Q: What does HSE06+D3(BJ) give for a neutral O monovacancy (5-fold site) in SnMgO2 in Aem2, No. 39 (periodic cell with 32 atoms)?
A: The calculated max. energy gap near EF is 1.275 eV and the calculated gap between the highest occupied and lowest unoccupied levels is 1.275 eV.

Q: What does r2SCAN meta-GGA give for Li on the Ge site in orthorhombic Cu2GeSe3 (1 out of 5)?
A: The lattice parameter a is 3.908 Å, the b-axis lattice constant is 11.74 Å, the length of lattice vector c is 5.596 Å, the average of the 4 shortest interatomic distances from the doping site is 2.480 Å and the change in average atomic volume is -0.789 %.

Task: estimate the r2SCAN meta-GGA result for Ag3Br2Cl2 (100) in P-1, No. 2 (7.8 Å thin film).
Answer: calculated Eg 0.27 eV

Task: estimate the DFT (PBEsol) result for HfGeO4 in P-42_1m, No. 113.
Answer: ΔEf -2.55 eV/atom

Q: What does r2SCAN meta-GGA give for PtMo5Nb6 (001) in Immm, No. 71 (20.3 Å thin film)?
A: The avg. NN distance rNN is 2.745 Å, the film thickness (nucleus to nucleus) is 18.15 Å and the minimum nearest-neighbour distance is 2.675 Å.

Task: estimate the DFT (PBEsol) result for NbLi2F6 (10-10) in P-31m, No. 162 (4.3 Å thin film).
Answer: γ_surf 0.29 J/m²

Q: What does BLYP give for a neutral O monovacancy (next to 1 Mg and 5 Zn) in ZnMgO2 in P2/m, No. 10 (32-atom host supercell, chemical potentials taken from the elemental phases) (remark: doubtful: it includes the strain energy of another functional's geometry)?
A: The formation energy is 4.57 eV.

Q: What does N12-SX give for a nanosheet of ZrSe2 in R-3m, No. 166 (1L)?
A: The VBM depth below vacuum is 6.04 eV.
In the lab, ZrSe2 (P-3m1) shows an ionisation energy of 6.12 eV (single crystal, (001) face, photoemission).